When cobalt disilicide (CoSi2) (I4/mcm, no. 140) is calculated with HSEsol, the calculated VBM–CBM gap is 0.00 eV.
When SnPb2SiP4 (I-4, no. 82) is calculated with PET-OMAD-S (machine-learned potential), the heat of formation is 0.08 eV per atom.
We ran PET-OMat-S (machine-learned potential) on Hf2PtNiSi4 (Pm) (+1.5% biaxial strain in the (001) plane) and found that its elastic strain energy is 4.677 meV atom⁻¹ and its mean biaxial stress (tension positive) is 3.166 GPa.
We ran HSE06 hybrid DFT on Co2MoTi3Si3 (Amm2, no. 38) ((001) plane strained biaxially by +2%) and found that its density of states within about 0.2 eV of the Fermi energy is 0.381 states/eV per atom, its elastic strain energy is 11.79 meV atom⁻¹ and its mean biaxial stress (tension positive) is 6.838 GPa.
When Sn2Ge3SSe4 (R3m, no. 160) ((10-10) plane strained biaxially by +1.2%) is calculated with MACE-MPA-0 (machine-learned potential), the volume per atom is 25.1 Å³/atom.
We ran GGA-PBEsol on D022 Pd3Nb and found that its density of states within about 0.2 eV of the Fermi energy is 0.468 states/eV per atom and its Fermi velocity averaged over the Fermi surface is 4.566 10⁵ m/s.
When Al4CuNi5 (P4/mmm, no. 123) is calculated with HSE06 hybrid DFT, the calculated VBM–CBM gap is 0.00 eV.
We ran CHGNet 0.3.0 (machine-learned potential) on AgCuPd6Ca8 (Fmm2, no. 42) ((100) plane strained biaxially by -3%) and found that its elastic strain energy is 5.662 meV atom⁻¹ and its mean biaxial stress (tension positive) is -1.272 GPa.
We ran r2SCAN meta-GGA on Sb4SSe5 (C2/m, no. 12) ((001) plane strained biaxially by -3.6%) and found that its density of states within about 0.2 eV of the Fermi energy is 0.200 states/eV per atom, its elastic strain energy is 11.29 meV atom⁻¹ and its mean biaxial stress (tension positive) is -1.880 GPa.
We ran rev-vdW-DF2 on Sc2H2FBr3 (P3m1, no. 156) ([11-20], [0001] shear strain component = +2.25%) and found that its calculated VBM–CBM gap is 2.82 eV.
When K3RbI4 (Cmmm, no. 65) is calculated with rSCAN, the calculated smallest valence-to-conduction band gap at the same k-point is 4.387 eV.
When Sn5STe4 (R-3m, no. 166) is calculated with MACE-MPA-0 (machine-learned potential), the bulk modulus B0 is 40 GPa.
When InNd2NO3 (I4mm, no. 107) is calculated with HSE06 hybrid DFT, the highest spin moment of any atom is 2.846 Bohr magnetons.
When Sn5S7 (P-3m1, no. 164) ((0001) plane strained biaxially by +1.6%) is calculated with r2SCAN+rVV10 (remark: doubtful), the elastic strain energy is 3.521 meV atom⁻¹.
When In4AuNi2 (R-3m, no. 166) is calculated with SevenNet-l3i5 (machine-learned potential) (remark: without LO-TO splitting), the highest Γ-point phonon frequency is 169 cm^-1.
When AgBSi4N4 (P-43m, no. 215) is calculated with BLYP, the me* is 0.49 m0.
We ran r2SCAN meta-GGA on Ga2PdPt3Y2 (P3m1, no. 156) and found that its single-crystal elastic constant C33 is 184.9 GPa, its single-crystal elastic constant C44 is 49.08 GPa, its Voigt-Reuss-Hill Poisson ratio ν_VRH is 0.349, its polycrystalline longitudinal sound velocity is 4.158 km s⁻¹, its polycrystalline shear wave velocity is 2.005 km s⁻¹ and its Debye temperature derived from elastic moduli is 253.0 K.
When LuNaSe2 (R-3m, no. 166) is calculated with HSEsol, the calculated smallest valence-to-conduction band gap at the same k-point is 3.845 eV.
We ran r2SCAN meta-GGA on MgHg2Se3 (P-3m1) and found that its lattice parameter a is 4.013 Å, its c lattice constant is 9.830 Å, its crystal density is 8.023 g/cm3 and its ⟨dNN⟩ is 2.810 Å.
When CuAgIrBr6 (R3) (+1.2% biaxial strain in the (0001) plane) is calculated with r2SCAN+D3(BJ), the volume per atom is 25.4 Å³/atom.
We ran GGA-PBEsol on AlBSb2 (R3m, no. 160) ((10-10) plane strained biaxially by +0.75%) and found that its density of states within about 0.2 eV of the Fermi energy is 0.061 states/eV per atom, its elastic strain energy is 1.232 meV atom⁻¹ and its mean biaxial stress (tension positive) is 1.121 GPa.
When AlAsSiS (P3m1) (+1% biaxial strain in the (0001) plane, other dimensions held) is calculated with RS-DDH, the calculated VBM–CBM gap is 2.05 eV.
When BiBa2KO5 (Immm, no. 71) (ε_biax = -1.5% in the (010) plane, all other strains zero) is calculated with HSE06 hybrid DFT, the calculated smallest valence-to-conduction band gap at the same k-point is 3.303 eV, the elastic strain energy is 5.731 meV atom⁻¹ and the mean biaxial stress (tension positive) is -3.389 GPa.
When Ni4Au3 (C2/m, no. 12) (opposite spins on successive (010) layers) is calculated with AM05, the magnetic moment per atom is 0.00 μB/atom.
As measured, NiPbF6 (R-3) has a = 5.21, c = 14 Å (diffraction). When NiPbF6 (R-3) is calculated with r2SCAN meta-GGA (remark: doubtful), the c lattice constant is 14.23 Å.
When Sr2Mg2SiSn (P21/m) is calculated with PET-OMAD-S (machine-learned potential), the heat of formation is -0.51 eV per atom.
We ran DFT-LDA on Zr2CaBaO6 (Amm2, no. 38) and found that its calculated smallest valence-to-conduction band gap at the same k-point is 3.631 eV.
When NiAs-type vanadium(II) sulfide (at 2.5 GPa) is calculated with AM05, the density of states within about 0.2 eV of the Fermi energy is 0.692 states/eV per atom and the Fermi velocity averaged over the Fermi surface is 3.888 10⁵ m/s.
We ran M05-2X on BiMg2KNaSb (Aem2, no. 39) and found that its calculated smallest valence-to-conduction band gap at the same k-point is 3.099 eV.
When InRh (C2/m, no. 12) is calculated with GGA-PBEsol, the reflectivity R(λ = 589 nm) is 52.68 %, the index of refraction at 589 nm is 2.434, the extinction coefficient at 589 nm is 2.963, the index of refraction at 193 nm is 1.710 and the extinction coefficient at 193 nm is 2.171.
We ran TM on Pt2SnHfS8 (P2/m, no. 10) and found that its density of states within about 0.4 eV of the Fermi energy is 0.215 states/eV per atom.
When Zn5MgSe2Te4 (P3m1, no. 156) (ε_biax = +2.4% in the (0001) plane, all other strains zero) is calculated with HSE06 hybrid DFT, the calculated VBM–CBM gap is 1.63 eV.